Computed values

MnFePd6 (space group Fm-3m, #225) was studied in PBE, where its magnetic moment per atom equals 1.14 μ_B/atom.
MoSeS (molybdenum sulfoselenide) (space group P-3m1, #164) ((0001) plane strained biaxially by +2.4%) was studied in PBE+D3(BJ), where its lattice strain Δd/d0 of the (0001) planes equals -0.870 %.
Within PBEsol, Pb3HfSn2S9 (space group Cmmm) (remark: doubtful) is found to have a D(E) averaged from about 0.4 eV below to about 0.4 eV above EF of 0.280 states/eV per atom.
Within SevenNet-l3i5 (machine-learned potential), InGaAl2O6 (space group R3, #146) (R3 site ordering, fraction of unlike pairs = 62%) is found to have an E_form of -2.31 eV/atom.
CdMgZn2Se2Te2 (space group Cmm2, #35) was studied in r2SCAN, where its calculated direct band gap equals 1.440 eV.
Zn4S2SeTe (space group P3m1, #156) (P3m1 site ordering, fraction of unlike pairs = 20%) was studied in PBE, where its a-axis length equals 4.031 Å, its lattice constant c equals 13.23 Å, its crystal density equals 4.746 g/cm³ and its average distance from each atom to its closest neighbor equals 2.424 Å.
Within PBEsol, Li3Al2Sb2 (space group C2/m, #12) is found to have an E_form of -0.09 eV/atom.
Within PET-OMat-S (machine-learned potential), BaI2 (barium diiodide) (space group Pnma, #62) is found to have a volume per atom of 44.4 Å^3/atom. In experiments on it, the volume is 42.18 Å³/atom (diffraction).
Hf3TiO8 (space group P-4m2, #115) was studied in PBE, where its CBM effective mass equals 1.32 m_0.
Within PBE0@PBE, a 2D sheet of GaS (gallium monosulfide) is found to have an electron affinity χ of 3.14 eV.
GaAlO3 (space group R32) (on the lattice of InAlO3) was studied in PBE, where its stiffness matrix element C33 equals 254.3 GPa, its stiffness matrix element C44 equals 34.51 GPa, its Voigt-Reuss-Hill Poisson ratio ν_VRH equals 0.286, its longitudinal sound velocity vl (polycrystalline) equals 6.290 km/s, its polycrystalline transverse sound velocity equals 3.446 km/s and its Debye temperature from elastic constants equals 515.9 K.
Within PET-MAD-S 1.6 (machine-learned potential), TaMo2WAs6 (space group Cm) is found to have a bulk modulus B0 of 98 GPa.